Within SevenNet-0 (machine-learned potential), Ta3W4 in R3m, #160 (remark: without LO-TO splitting) is found to have a maximum zone-center phonon frequency (no LO-TO splitting) of 161 1/cm.

Ga5Al3TeSe7 in P3m1 was studied in PET-OMat-S+D3(BJ) (machine-learned potential) (remark: without LO-TO splitting), where its maximum zone-center phonon frequency (no LO-TO splitting) equals 442 1/cm.

Within hybrid DFT (HSE06), Ag2CuIn2 in I4/mmm, #139 (remark: without LO-TO splitting) is found to have a maximum zone-center phonon frequency (no LO-TO splitting) of 160 1/cm.

Cd2Zn3S3Se2 in R3m, #160 was studied in DFT-PBEsol (remark: without LO-TO splitting), where its maximum zone-center phonon frequency (no LO-TO splitting) equals 333 1/cm.

Within DFT (r2SCAN), Co3Cu5 in P4/mmm, #123 (remark: without LO-TO splitting) is found to have a maximum zone-center phonon frequency (no LO-TO splitting) of 269 1/cm.

beta-brass (CuZn) (+0.75% (111) biaxial strain) was studied in DFT-PBEsol (remark: without LO-TO splitting), where its maximum zone-center phonon frequency (no LO-TO splitting) equals 215 1/cm.

Within DFT-PBEsol, BaTlO6I in P312, #149 (remark: without LO-TO splitting) is found to have a maximum zone-center phonon frequency (no LO-TO splitting) of 669 1/cm.

In experiments on CS2 (Cmce) at ambient pressure, the highest zone-centre phonon is 1530 cm⁻¹ (ATR infrared). Within BEEF-vdW, carbon disulfide in Cmce, #64 (external pressure of 4 GPa) (remark: without LO-TO splitting) is found to have a maximum zone-center phonon frequency (no LO-TO splitting) of 1545 1/cm.